{"compound": "MgLaAgIn", "space_group": "F4̄3m", "method": "HSE06", "density of states within about 0.2 eV of the Fermi level [states/eV per atom]": 0.362, "mean Fermi velocity [10⁵ m/s]": 7.522}
{"compound": "Sc₂Pd₂Sn", "space_group": "R3̄m", "system": "(0001) facet, 4.9 Å thick layer", "method": "LDA", "density of states within about 0.2 eV of the Fermi level [states/eV per atom]": 0.992}
{"compound": "NaYTl₂Cl₆", "space_group": "R3̄", "system": "(112̄0) facet, 7.5 Å thick layer", "method": "HSE06", "electron affinity [eV]": 2.22}
{"compound": "BaTeS₃", "space_group": "Pnma", "system": "(001) facet, 5.5 Å thick layer", "method": "HSE06", "ionization energy [eV]": 5.32}
{"compound": "Au₁₃Cu₃", "space_group": "Amm2", "method": "r2SCAN", "lattice constant a [Å]": 8.002, "lattice constant b [Å]": 7.941, "lattice constant c [Å]": 8.332}
{"compound": "Ag₂GeS₃", "space_group": "P2₁/c", "method": "r2SCAN", "lattice constant a [Å]": 6.950, "lattice constant b [Å]": 6.613, "lattice constant c [Å]": 13.74, "density [g/cm³]": 4.685, "mean distance to the nearest neighbour [Å]": 2.311, "β of the conventional cell [°]": 120.3, "expt.": "Ag2GeS3 (orthorhombic, Cmc21): density 4.828 g/cm³ (calculated from lattice parameters, X-ray)"}
{"compound": "NiCu₃", "space_group": "I4/mmm", "system": "(100) facet, 3.6 Å thick layer", "method": "MEAM (force field)", "surface energy [J/m2]": 1.44}
{"compound": "Ti₅NbAl₂C₄", "space_group": "P3̄m1", "system": "Pb substitutional on Al, 16.7% Pb doping", "method": "r2SCAN", "density of states within about 0.4 eV of the Fermi level [states/eV per atom]": 0.316}
{"compound": "Co₃Se₄O₁₀Cl₂", "space_group": "C2/m", "system": "In substitutional on Co (site 1 of 2), 1/6 substitution", "method": "HSE06", "theoretical widest gap near the Fermi level [eV]": 3.339, "theoretical gap between filled and empty levels [eV]": 0.000, "net spin moment of the cell [μB]": 14, "largest spin moment on one atom [μB]": 2.713}
{"compound": "AgAl₆", "space_group": "R3̄m", "system": "(112̄0) facet, 7.2 Å thick layer", "method": "TASK", "density of states within about 0.2 eV of the Fermi level [states/eV per atom]": 0.286}
{"compound": "LiLaAg₂P₂", "space_group": "P3̄m1", "method": "PET-OMAD-S (machine-learned potential)", "remark": "without LO-TO splitting", "highest zone-center phonon frequency [cm-1]": 295}
{"compound": "InB₅N₄As₂", "space_group": "Cm", "system": "neutral vacant B site (site 2 of 5), 36-atom supercell", "method": "r2SCAN", "remark": "doubtful: the result may have an error that comes from the set-up or the analysis", "mean outward shift of the defect site's first shell of neighbours [Å]": 0.489}
{"compound": "Ag3In", "space_group": "C2/m", "system": "Ga substituting for In, 1 in 8", "method": "LDA", "density of states within about 0.4 eV of the Fermi level [states/eV per atom]": 0.312}
{"compound": "H₄NF-III", "method": "r2SCAN", "shear modulus (Hill average) [GPa]": 26.15, "Young's modulus (Hill average) [GPa]": 67.74, "elastic constant C11 [GPa]": 95.55, "elastic constant C12 [GPa]": 34.94, "elastic constant C44 [GPa]": 23.70, "Poisson's ratio (Hill average)": 0.295}
{"compound": "Zr₈C₄O", "space_group": "P4̄m2", "system": "neutral vacant Zr site (site 1 of 4), 26-atom cell, chemical potentials of the pure elements", "method": "optB88-vdW", "remark": "doubtful: it includes the strain energy of another functional's geometry", "formation energy [eV]": 4.25}
{"compound": "FrCrSe2", "space_group": "R3m", "method": "revTPSS", "largest spin moment on one atom [μB]": 3.114}
{"compound": "Ba₂TiNbO₆", "space_group": "P4/mmm", "system": "neutral vacant O site (next to 2 Ti), 30-atom supercell", "method": "r2SCAN", "density of states within about 0.4 eV of the Fermi level [states/eV per atom]": 0.323}
{"compound": "V₃W₃Mo₂", "space_group": "Immm", "system": "(010) facet, 4.4 Å thick layer", "method": "PBEsol", "surface energy [J/m2]": 3.25}
{"compound": "Zr₅Pt₃", "space_group": "P6₃/mcm", "system": "Nb substitutional on Zr (8-fold site), 1/20 substitution", "method": "r2SCAN", "lattice constant a [Å]": 8.266, "lattice constant c [Å]": 5.350, "mean distance from the doped site to its 8 nearest neighbours [Å]": 2.801, "change in volume per atom [%]": -0.584}
{"compound": "Sr₂Bi₂O₂Se₃", "space_group": "C2/m", "method": "PET-OMAD-S (machine-learned potential)", "volume [Å³/atom]": 23.9, "expt.": "Sr2Bi2O2Se3 (P21/c): volume 24.33 Å³/atom (295 K, diffraction)"}
{"compound": "RuNiAl₂", "space_group": "P4/mmm", "method": "PBEsol", "volume [Å³/atom]": 12.5}
{"compound": "GaSI", "space_group": "Pmn2₁", "system": "neutral vacant I site, 36-atom cell, chemical potentials of the pure elements", "method": "r2SCAN+D3(BJ)", "formation energy [eV]": 2.23}
{"compound": "AgCuNiSn", "space_group": "Ama2", "system": "Pd substitutional on Cu, 1/8 substitution", "method": "HSE06", "substitution energy [eV]": -0.99}
{"compound": "ordered Pd₄Te₀.₅Se₀.₅", "space_group": "C2", "method": "HSE06", "theoretical band gap [eV]": 0.00}
{"compound": "ordered Hf₀.₆Zr₀.₄S₁.₆Te₀.₄", "space_group": "P3̄m1", "system": "neutral vacant S site (site 1 of 4), 45-atom cell, chemical potentials of the pure elements", "method": "rVV10", "formation energy [eV]": 3.81}
{"compound": "La₃Ag₅Zn₆", "space_group": "C2/m", "system": "neutral Ag antisite on the La site (17-fold site), 28-atom supercell", "method": "r2SCAN", "density of states within about 0.4 eV of the Fermi level [states/eV per atom]": 0.496}
{"compound": "CaNbO₃", "space_group": "R3c", "system": "(112̄0) facet, 8.3 Å thick layer", "method": "PBEsol", "surface energy [J/m2]": 1.31}
{"compound": "Mn₃Fe₄Co₂Ni", "space_group": "Pmmm", "system": "(110) facet, 4.0 Å thick layer", "method": "HSE06", "remark": "doubtful", "work function [eV]": 4.58}
{"compound": "ordered Rb₄Si₀.₅Ge₀.₅O₄", "space_group": "P1", "method": "r2SCAN", "formation energy [eV/atom]": -1.98}
{"compound": "TiPt3SSe7", "space_group": "Cm", "system": "neutral Pt vacancy (site 2 of 3), 24-atom cell", "method": "r2SCAN+rVV10", "theoretical gap between filled and empty levels [eV]": 0.000}
{"compound": "TaWMo2N4", "space_group": "P-3m1", "system": "Mn substituting for Mo, 1 in 8", "method": "PBEsol", "substitution energy [eV]": 0.62}
{"compound": "Sr3Ti2AlO9", "space_group": "P-3m1", "system": "neutral O vacancy (next to 1 Al and 1 Ti), 45-atom cell, from the pure elements", "method": "BEEF-vdW", "remark": "doubtful: it includes the strain energy of another functional's geometry", "formation energy [eV]": 0.18}